Task: estimate the DFT (PBEsol) result for cadmium thiogallate (CdGa₂S₄).
Answer: lattice constant a 5.517 Å, density 4.073 g/cm³ and mean distance to the nearest neighbour 2.319 Å
When it is measured, a = 5.577, c = 10.08 Å (thiogallate) and the density is 4.03 g/cm³ (defect chalcopyrite).

Task: estimate the DFT (r2SCAN) result for Cr3Si-type V₃Pt.
Answer: lattice constant a 4.783 Å, density 10.56 g/cm³ and mean distance to the nearest neighbour 2.462 Å
As measured, V3Pt (Pm-3n) has a = 4.814 Å (A15).

Task: estimate the DFT (PBEsol) result for rocksalt rubidium chloride.
Answer: lattice constant a 6.544 Å, density 2.866 g/cm³, mean distance to the nearest neighbour 3.272 Å and mean distance from Cl to its 6 nearest neighbours 3.272 Å
In the lab, RbCl (Fm-3m) shows a = 6.54 Å (rock salt, 298 K) and a density of 2.82 g/cm³ (298 K).

Q: What does DFT (PBEsol) give for Mg₂Ni₃P (R3̄m, no. 166)?
A: The lattice constant a is 4.921 Å, the lattice constant c is 10.75 Å, the density is 5.649 g/cm³ and the mean distance to the nearest neighbour is 2.406 Å.
In the lab, it shows a = 4.971, c = 10.961 Å (X-ray diffraction).

Q: What does DFT (PBEsol) give for zinc-blende ZnSe (F-43m) (at 1 GPa)?
A: The lattice constant a is 5.611 Å, the density is 5.428 g/cm³, the mean distance to the nearest neighbour is 2.430 Å, the shortest distance from Zn to its first shell of neighbours is 2.430 Å, the longest distance from Zn to its first shell of neighbours is 2.430 Å and the change in volume is -1.442 %.
Experiment gives ZnSe (cF8, F-43m) at ambient pressure a = 5.66 Å. Experiment gives ZnSe (sphalerite, F-43m) at ambient pressure a density of 5.28 g/cm³.

Q: What does DFT (PBEsol) give for nickeline (nickel arsenide) (P6₃/mmc, no. 194) (+1% (0001) biaxial strain)?
A: The lattice constant a is 3.636 Å, the lattice constant c is 4.895 Å, the density is 7.917 g/cm³, the mean distance to the nearest neighbour is 2.430 Å, the shortest distance from Ni to its first shell of neighbours is 2.430 Å and the longest distance from Ni to its first shell of neighbours is 2.447 Å.
Measurements on unstrained NiAs (NiAs type, P63/mmc) find a = 3.61, c = 5.02 Å and a density of 7.77 g/cm³ (X-ray density).

Q: What does DFT (PBEsol) give for famatinite Cu3SbS4 (I-42m)?
A: The lattice constant a is 5.339 Å, the lattice constant c is 10.63 Å, the density is 4.827 g/cm³ and the mean distance to the nearest neighbour is 2.286 Å.
As measured, it has a = 5.38, c = 10.76 Å (famatinite) and a density of 4.52 g/cm³ (famatinite, given as specific gravity).

Task: estimate the DFT (PBEsol) result for B2 ZrRu.
Answer: lattice constant a 3.232 Å, density 9.460 g/cm³, mean distance to the nearest neighbour 2.799 Å, shortest distance from Zr to its first shell of neighbours 2.799 Å and longest distance from Zr to its first shell of neighbours 2.799 Å
In experiments on ZrRu (Pm-3m), a = 3.25 Å (diffraction).